formula & space group & case & functional & result & expt. \\
\hline
Ta2Mo3 & I4/mmm & on the lattice of W2Mo3 & r2SCAN & bulk resistivity at room temperature 4.9 uOhm cm & unstrained Mo0.6Ta0.4 (alloy, Im-3m): resistivity = 21.2 μΩ cm (273 K, dc four-probe) \\
VMo2CrO6 & R3 & at 4 GPa & r²SCAN+rVV10 & density of states N(E) averaged over approximately E$_F$ ± 0.2 eV 0.425 states/eV per atom & - \\
A-type Y2O3 & P-3m1 & - & vdW-DF2 & volume 14.4 Å³ per atom & Y2O3 (Ia-3): volume = 14.89 Å³/atom (diffraction) \\
CaMg$_2$CdO$_4$ & Cmmm & +3% biaxial strain in the (001) plane & PET-OMat-S (machine-learned potential) & strain-induced change in total energy 16.01 meV/atom; direction-averaged in-plane stress σ$_{ip}$ (positive for tension) 6.951 GPa & - \\